Computed values

BN in #42, under biaxial strain of -1% in the (010) plane / rev-vdW-DF2 / calculated Eg (direct) 4.572 eV [experiment: BN (hexagonal (h-BN), P63/mmc): smallest direct gap 6.4 eV (film, 300 K, photocurrent spectroscopy)]
Ti-Mo-Pt compound Ti2Mo2Pt in #139 / WC / near-Fermi-level density of states (DOS, window half-width ≈ 0.2 eV) 0.580 states/eV per atom